First-principles data

At the r²SCAN level, Y10Pt5Sb [P4/nbm] (remark: the magnetic order is undecided) shows a magnetic moment per atom of 0.06 μ_B/atom.
At the HSE level, KLuTe2 [R-3m] shows a calculated smallest direct gap of 3.17 eV, a bandgap calculated with spin–orbit coupling (SOC) of 1.75 eV, a calculated density of 5.61 g cm⁻³ and an energy relative to competing phases of -139 meV per atom.
At the r²SCAN level, the Ba-Pd-Ga compound Ba₂PdGa [P2₁/m] shows a magnetic moment per atom of 0.00 μ_B/atom.
According to r2SCAN+rVV10, the (0001) facet of MgTlAs (magnesium thallium arsenide) [R-3m] has a valence band maximum below the vacuum level of 3.50 eV.
According to r²SCAN, Pd15Se2 [P4mm] has a mean surface energy of the equilibrium morphology of 0.91 J/m^2, a fraction of the Wulff shape covered by the predominant {hkl} family of 52 %, a flatness of the Wulff construction of 2.43, a degree of elongation of the equilibrium particle shape of 1, a degree of sphericity of the equilibrium crystal habit of 0.81 and an energy of formation of a 5 nm nanocrystal of 0.058 eV atom⁻¹.
At the HSE level, monoclinic Cu2SiS3 [Cc] shows a magnetic moment per atom of 0.00 μ_B/atom.
According to r2SCAN+rVV10, the (102) surface of HfGe11S24 [P2] has a surface energy γ of 0.63 J/m^2.
In experiments on RhSbSe (P213), the density is 8.56 g/cm³ (pyrite type, 298 K, ordered, X-ray density). At the r2SCAN+rVV10 level, RhSbSe [P2₁3] shows a calculated density of 8.46 g cm⁻³, an energy relative to competing phases of -133 meV per atom and a cohesive energy of the solid of 4.42 eV atom⁻¹.
At the r²SCAN level, Ca₃Mg₄Si₄ (calcium magnesium silicide) [Immm] shows a mean formation energy of a set of vacancies of 1.05 eV.
According to r2SCANh, Ag23InBAs7S32 [P1] has a magnetic moment per atom of 0.00 μ_B/atom.
At the HSE level, Na₂O₈Sr₃ [C2/m] shows a calculated band gap Eg of 4.56 eV.
According to r²SCAN, Na₂PbS₂ (sodium lead sulfide) [C2/c] has a calculated band gap Eg of 2.22 eV.
At the r²SCAN level, LiPa₃O₈ (lithium protactinium oxide) [Pm-3m] shows a calculated smallest direct gap of 3.02 eV.
At the r²SCAN level, YCoC₂ (yttrium cobalt carbide) [P4₁] shows an incompressibility of 182 GPa.
At the PET-MAD corrected by r2SCAN+U, by classical dynamics level, YBi₃O₆ (yttrium bismuth oxide) [P-1] shows an Arrhenius activation energy of oxygen diffusivity with 2% of oxygen sites unoccupied from MD simulations using a DFT-corrected machine-learning potential of 0.53 eV, a log10 of the O tracer diffusion coefficient (or its upper bound) at 1200 K with 2% O vacancies, from MD with a DFT-corrected potential of -5.34 cm²/s and a base-10 logarithm of the partial ionic conductivity of oxygen at 1200 K with 2% of O sites unoccupied (value or upper bound) of 0.11 log₁₀ of S/cm.
According to RPBE, the (100) surface of CsRbAg2PdTe3 [Pbcm] (remark: relaxed again to an a axis 7% longer than its try's) has a RPBE ΔE_ads(*O) of 1.51 eV.
Measurements on HoIr (Pm-3m) find a formation enthalpy of -161 kJ/mol (298 K, high temperature calorimetry). At the r²SCAN level, the Ho-Ir compound HoIr [Pm-3m] shows a heat of formation of -0.97 eV atom⁻¹.
In the lab, CaO (Fm-3m) shows a volume of 13.92 Å³/atom (298 K, diffraction). At the r²SCAN level, CaO (calcium oxide) [P4/mmm] shows a V/N of 14.6 Å³/atom.
According to r²SCAN, TiNb₂O₇ (titanium niobium oxide) [P-1] (elements: metals) has a minimum site-exchange energy of two unlike atoms of -0.13 eV.
At the r2SCAN+U, with faces that a learned potential relaxed and DFT didn't level, GdCuO3 [R-3c] shows a 5 nm particle formation energy from slabs optimized with a machine learning potential rather than DFT of -2.100 eV atom⁻¹.
At the r²SCAN level, AlGeO₆Sb [P4₂nm] shows a high-frequency dielectric constant ε∞ (r2SCAN) of 3.78.
According to HSE, ordered CuGa₀.₅Al₀.₅O₂ [P-3m1] has a magnetic moment per atom of 0.00 μ_B/atom.
According to r2SCAN+D4, Ta₂Te₃ (tantalum telluride) [C2/m] has an elastic shear modulus of 24 GPa and a tensile modulus of 60 GPa.
According to HSE, AlO₁₀RbTh₂Ti₂ [P2₁/c] has a calculated smallest direct gap of 4.83 eV.